Computed values

## NaCuCl3 (Pnma), double counting: following, kelvin: 600
PBEsol+DMFT at 600 K, paramagnetic results
energy gap from paramagnetic DMFT: 0.0 eV
DMFT mass enhancement: 1.0
DMFT Sommerfeld coefficient C_el/T per formula unit: 2.8 mJ/(mol K²)
DMFT long-time local moment along one axis in the paramagnetic state, maximum over sites: 0.1 Bohr magnetons
largest DMFT instantaneous local moment m_inst along the spin quantisation axis: 0.51 Bohr magnetons

## Al5Mn3 (I4/mmm, tetragonal), double counting: fixed, kelvin: 600
PBEsol+DMFT at 600 K with a fixed double counting, paramagnetic results
energy gap from paramagnetic DMFT: 0.0 eV
DMFT long-time local moment along one axis in the paramagnetic state, maximum over sites: 2.4 Bohr magnetons
largest DMFT instantaneous local moment m_inst along the spin quantisation axis: 2.89 Bohr magnetons

## PdCoO4 (P2/m, monoclinic), double counting: fixed, kelvin: 600
PBEsol+DMFT at 600 K with a fixed double counting, paramagnetic results
energy gap from paramagnetic DMFT: 0.0 eV
DMFT mass enhancement: 3.6
DMFT Sommerfeld coefficient C_el/T per formula unit: 53.2 mJ/(mol K²)
DMFT long-time local moment along one axis in the paramagnetic state, maximum over sites: 0.8 Bohr magnetons
largest DMFT instantaneous local moment m_inst along the spin quantisation axis: 1.54 Bohr magnetons

## Fe2SrN3 (Cmc21, orthorhombic), double counting: following, kelvin: 600
PBEsol+DMFT at 600 K, paramagnetic results
energy gap from paramagnetic DMFT: 0.0 eV
DMFT long-time local moment along one axis in the paramagnetic state, maximum over sites: 3.5 Bohr magnetons
largest DMFT instantaneous local moment m_inst along the spin quantisation axis: 3.67 Bohr magnetons

## Mn5O8 (R-3m, rhombohedral), double counting: following, kelvin: 600
PBEsol+DMFT at 600 K, paramagnetic results
remark: probably too wide
energy gap from paramagnetic DMFT: 2.6 eV

## In3Ni2Co (Cmmm, orthorhombic), double counting: fixed, kelvin: 600
PBEsol+DMFT at 600 K with a fixed double counting, paramagnetic results
energy gap from paramagnetic DMFT: 0.0 eV
DMFT mass enhancement: 1.7
DMFT Sommerfeld coefficient C_el/T per formula unit: 20.5 mJ/(mol K²)
DMFT long-time local moment along one axis in the paramagnetic state, maximum over sites: 0.7 Bohr magnetons
largest DMFT instantaneous local moment m_inst along the spin quantisation axis: 1.53 Bohr magnetons

## TaMnSi (P-62m), double counting: fixed, kelvin: 600
PBEsol+DMFT at 600 K with a fixed double counting, paramagnetic results
energy gap from paramagnetic DMFT: 0.0 eV
DMFT mass enhancement: 2.4
DMFT Sommerfeld coefficient C_el/T per formula unit: 19.1 mJ/(mol K²)
DMFT long-time local moment along one axis in the paramagnetic state, maximum over sites: 1.2 Bohr magnetons
largest DMFT instantaneous local moment m_inst along the spin quantisation axis: 2.25 Bohr magnetons

## Rh2MnSe4 (Fd-3m, cubic), double counting: following, kelvin: 600
PBEsol+DMFT at 600 K, paramagnetic results
energy gap from paramagnetic DMFT: 0.7 eV
DMFT long-time local moment along one axis in the paramagnetic state, maximum over sites: 4.7 Bohr magnetons
largest DMFT instantaneous local moment m_inst along the spin quantisation axis: 4.72 Bohr magnetons

## manganese aluminum oxide spinel, u: 6.2, double counting: following, kelvin: 600
PBEsol+DMFT at 600 K with U = 6.2 eV, paramagnetic results
energy gap from paramagnetic DMFT: 4.8 eV
DMFT long-time local moment along one axis in the paramagnetic state, maximum over sites: 4.8 Bohr magnetons
largest DMFT instantaneous local moment m_inst along the spin quantisation axis: 4.84 Bohr magnetons

## Mn4LuCaSi4 (P4/mmm, tetragonal)
PBEsol+DMFT at 600 K with a fixed double counting, paramagnetic results
energy gap from paramagnetic DMFT: 0.0 eV
largest DMFT instantaneous local moment m_inst along the spin quantisation axis: 2.98 Bohr magnetons
DMFT long-time local moment along one axis in the paramagnetic state, maximum over sites: 2.5 Bohr magnetons

## Ir5Mn3P (P4/nmm, tetragonal), double counting: fixed, kelvin: 600
PBEsol+DMFT at 600 K with a fixed double counting, paramagnetic results
energy gap from paramagnetic DMFT: 0.0 eV
DMFT long-time local moment along one axis in the paramagnetic state, maximum over sites: 3.1 Bohr magnetons
largest DMFT instantaneous local moment m_inst along the spin quantisation axis: 3.40 Bohr magnetons

## cobalt(III) fluoride (CoF3) (I4/mcm, tetragonal), double counting: following, kelvin: 600
PBEsol+DMFT at 600 K, paramagnetic results
energy gap from paramagnetic DMFT: 3.9 eV
DMFT long-time local moment along one axis in the paramagnetic state, maximum over sites: 3.8 Bohr magnetons
largest DMFT instantaneous local moment m_inst along the spin quantisation axis: 3.82 Bohr magnetons

## AlNiFeTi (P4/nmm, tetragonal), double counting: fixed, kelvin: 600
PBEsol+DMFT at 600 K with a fixed double counting, paramagnetic results
energy gap from paramagnetic DMFT: 0.0 eV
DMFT mass enhancement: 1.3
DMFT Sommerfeld coefficient C_el/T per formula unit: 7.3 mJ/(mol K²)
DMFT long-time local moment along one axis in the paramagnetic state, maximum over sites: 0.2 Bohr magnetons
largest DMFT instantaneous local moment m_inst along the spin quantisation axis: 1.66 Bohr magnetons

## Mn8Al9Si7 (P4mm), double counting: fixed, kelvin: 300
PBEsol+DMFT at 300 K with a fixed double counting, paramagnetic results
energy gap from paramagnetic DMFT: 0.0 eV
DMFT mass enhancement: 1.4
DMFT Sommerfeld coefficient C_el/T per formula unit: 45.8 mJ/(mol K²)
DMFT long-time local moment along one axis in the paramagnetic state, maximum over sites: 0.2 Bohr magnetons
largest DMFT instantaneous local moment m_inst along the spin quantisation axis: 1.79 Bohr magnetons

## cobalt aluminum oxide spinel, double counting: following, kelvin: 1200
PBEsol+DMFT at 1200 K, paramagnetic results
energy gap from paramagnetic DMFT: 5.7 eV
DMFT long-time local moment along one axis in the paramagnetic state, maximum over sites: 2.9 Bohr magnetons
largest DMFT instantaneous local moment m_inst along the spin quantisation axis: 2.89 Bohr magnetons
experiment: CoAl2O4 (Fd-3m): band gap 3.9 eV (powder, nanostructure, diffuse reflectance)

## YCrFeSi2 (P4/nmm), double counting: fixed, kelvin: 600
PBEsol+DMFT at 600 K with a fixed double counting, paramagnetic results
energy gap from paramagnetic DMFT: 0.0 eV
long-lived local magnetic moment (DMFT): 2.5 Bohr magnetons
instantaneous local moment (DFT+DMFT): 3.06 Bohr magnetons